Calculated properties

- Hg2Sn2BiAs3 (space group C2): r²SCAN average distance between As and its 4 nearest neighbours 2.675 Å, average distance between Bi and its 4 nearest neighbours 2.911 Å
- ZnTlAlSeTe3 (space group P1): DFT-LDA formation energy per atom -0.31 eV per atom
- Zr2Te4SeS (space group Pm): r²SCAN+D3(BJ) density of states within about 0.4 eV of the Fermi energy 0.170 states/eV per atom, maximum phonon frequency at Γ (simulation cell) 328.1 1/cm, formation energy referenced to the P21/m phases of ZrTe2S and ZrTe2Se 0.635 meV atom⁻¹
- Fr2MnCl6 (space group Fm-3m): WC highest spin moment of any atom 2.800 μ_B
- Zn2InSb2 (space group P-3m1): GGA-PBEsol mean atomic volume 24.3 Å3/atom
- TaNb3CN (space group Imm2): PET-OMAD-S (machine-learned potential) mean atomic volume 13.7 Å3/atom
- CaSrBiAsO6 (space group R3): r²SCAN formation energy per atom -2.11 eV per atom
- KNa2Au3Sb2 (space group R-3m): PET-OMAD-S (machine-learned potential) c44 18.31 GPa, maximum phonon frequency at Γ (simulation cell) 198.9 1/cm, Poisson's ratio (Voigt–Reuss–Hill average) 0.291, longitudinal sound speed in the polycrystalline material 2.562 km s⁻¹, polycrystalline shear wave velocity 1.391 km s⁻¹, Debye temperature ΘD from the average sound velocity 156.8 K
- Zr2InN (space group R3m): HSE lowest optical-branch frequency at the BZ center (negative for an imaginary mode) 85.22 1/cm
- Pt2AuIn (space group P4/mmm): MACE-MPA-0 (machine-learned potential) c44 54.54 GPa, Poisson's ratio (Voigt–Reuss–Hill average) 0.375, longitudinal sound speed in the polycrystalline material 3.693 km s⁻¹, polycrystalline shear wave velocity 1.651 km s⁻¹, Debye temperature ΘD from the average sound velocity 214.8 K
- In6GaNAs6 (space group R3m): DFT-LDA (remark: doubtful: it includes the strain energy of another functional's geometry) formation energy per atom -0.09 eV per atom
- BSbO4 (space group F-43m): r²SCAN lowest optical-branch frequency at the BZ center (negative for an imaginary mode) -192.2 1/cm, average high-frequency dielectric constant 2.529, mean long-wavelength refractive index 1.590, birefringence n∥ − n⊥ relative to the optic axis 0.000
- ZrSi2 (zirconium disilicide) (space group Cmcm), at 12 GPa: GGA-PBEsol mean atomic volume 15.1 Å3/atom [lab value: ZrSi2 (Cmcm) at ambient pressure: volume 16.79 Å³/atom (diffraction)]
- Ca2Sb (space group P4/nmm): vdW-DF-cx density of states within about 0.2 eV of the Fermi energy 1.095 states/eV per atom
- TaW2MoP4 (space group Pmm2): GGA-PBEsol mean atomic volume 14.5 Å3/atom
- Mn2InAl (space group P4/mmm): rev-vdW-DF2 mean atomic volume 14.7 Å3/atom
- La3YAg4Te8 (space group P1): GGA-PBEsol mean atomic volume 30.4 Å3/atom
- Ca2AlTaO6 (space group Fm-3m): SevenNet-l3i5 (machine-learned potential) B0 184 GPa
- NiAu2F8 (space group C2/m): r²SCAN+rVV10 highest spin moment of any atom 1.732 μ_B
- WTaTiC3 (space group P-6): rev-vdW-DF2 B0 287 GPa
- Ga7P2N4Sb (space group R3m): r²SCAN mean atomic volume 16.2 Å3/atom
- K2RbErI6 (space group R3): r²SCAN0 theoretical energy band gap 5.64 eV
- TaIr5 (space group Cmmm), (001) in-plane biaxial strain of +0.75%: SevenNet-0 (machine-learned potential) (remark: without LO-TO splitting) highest optical phonon frequency at Γ 150 1/cm
- LuSeF (space group Cmcm): r²SCAN mean atomic volume 20.5 Å3/atom